First-principles data

Q: What does PBEsol give for a SnGe(110) slab [F-43m, No. 216] (6.5 Å thick hydrogen-passivated film)?
A: The ionization potential is 4.59 eV.

Q: What does PBE give for the (110) surface of chalcopyrite CuInSe2 [I-42d] (8.2 Å film)?
A: The ionization potential is 4.80 eV.
Measurements on CuInSe2 (I-42d) find an ionisation energy of 5.65 eV (single crystal, (011) face, photoelectron spectroscopy).

Q: What does PBEsol give for a SnGeN2(010) slab [Ima2, No. 46] (film thickness 3.8 Å)?
A: The ionization potential is 5.01 eV.

Task: estimate the SCAN result for a film, in (010) orientation, of YScInN3 (about 7 Å thick, orientation given in the ordered crystal's axes, with lanthanum in place of the outermost yttrium).
Answer: ionization potential 3.45 eV

Q: What does PBE+D3 give for an InGaAsSb(11-20) slab [P3m1, No. 156] (film thickness 8.6 Å)?
A: The ionization potential is 4.84 eV.

Task: estimate the HSE06 result for a rock-salt PbTe(001) slab (film thickness 12.9 Å) (remark: doubtful: the k-points may have missed a band edge, or a crossing of bands).
Answer: ionization potential 4.89 eV
Experiment gives PbTe (Fm-3m) an ionisation energy of 5 eV (sum of gap and electron affinity).

Task: estimate the LDA result for an In2AlAs3(100) slab [I-4m2, No. 119] (film thickness 8.5 Å).
Answer: ionization potential 5.20 eV

Q: What does PBEsol give for the (010) surface of orthorhombic PdS2 [Pbca] (5.6 Å film)?
A: The ionization potential is 5.56 eV.

Q: What does RPBE give for a Cd2ZnSSe2(010) slab [Cm, No. 8] (film thickness 8.4 Å)?
A: The ionization potential is 5.75 eV.

Task: estimate the PW91 result for a film, in (10-10) orientation, of ZnS (thickness of about 10 Å, with substitution of the outermost S by Te).
Answer: ionization potential 4.24 eV

Task: estimate the HSE06@PBE result for a film, in (010) orientation, of Si2N2O (thickness of about 8 Å, with substitution of the outermost N by As).
Answer: ionization potential 5.35 eV

Task: estimate the HSE06@PBE result for a SnGeO4(010) slab [Cmmm, No. 65] (film thickness 13.1 Å).
Answer: ionization potential 8.80 eV

Q: What does r²SCAN give for the (100) surface of MgZn4O5 [C2/m] (17.4 Å film)?
A: The ionization potential is 4.87 eV.

Q: What does PBEsol give for a Bi2O2Te(101) slab [I4/mmm, No. 139] (film thickness 11.5 Å)?
A: The ionization potential is 4.02 eV.

Q: What does BLYP+D3 give for an InGaAlP3(010) slab [Imm2, No. 44] (film thickness 5.9 Å)?
A: The ionization potential is 4.88 eV.

Task: estimate the PBE result for a R-Nb2O5(100) slab (film thickness 19.5 Å).
Answer: ionization potential 5.82 eV
Experiment gives Nb2O5 (phase not stated) an ionisation energy of 7.79 eV.

Task: estimate the PBEsol result for the (010) surface of CaSc2ZrO6 [P21/c] (7.7 Å film).
Answer: ionization potential 6.18 eV

Q: What does PBE give for a beta-Ga2O3(100) slab (film thickness 18.2 Å)?
A: The ionization potential is 7.02 eV.

Task: estimate the rev-vdW-DF2 result for an ultrathin sheet of SnGeS2Se2 [Pm, No. 6] (2 ML) (remark: doubtful).
Answer: ionization potential 6.33 eV

Q: What does r²SCAN+rVV10 give for a sheet of 3R-MoS2 [R3m] (4 layers) (remark: doubtful)?
A: The ionization potential is 5.38 eV.
In the lab, MoS2 (2H monolayer, P63/mmc) shows an ionisation energy of 6.02 eV (monolayer, UPS).

Q: What does HSE06@PBE give for a film, in (110) orientation, of InP (thickness of about 10 Å, with substitution of the outermost P by Sb)?
A: The ionization potential is 4.55 eV.

Task: estimate the PBE result for a TiO2(001) slab [Pnma, No. 62] (film thickness 13.6 Å).
Answer: ionization potential 6.58 eV
In experiments on TiO2 (P42/mnm), the ionisation energy is 7.57 eV (single crystal, (001) face, UPS work function plus XPS valence-band edge).

Q: What does LDA give for the (11-20) surface of AuGaTe2 [P3m1] (6.6 Å film)?
A: The ionization potential is 5.29 eV.

Q: What does PBE0@PBE give for a TlI(110) slab [Fm-3m, No. 225] (film thickness 12.6 Å)?
A: The ionization potential is 6.19 eV.
Experimentally, TlI (Cmcm) has an ionisation energy of 5.6 eV (p-type).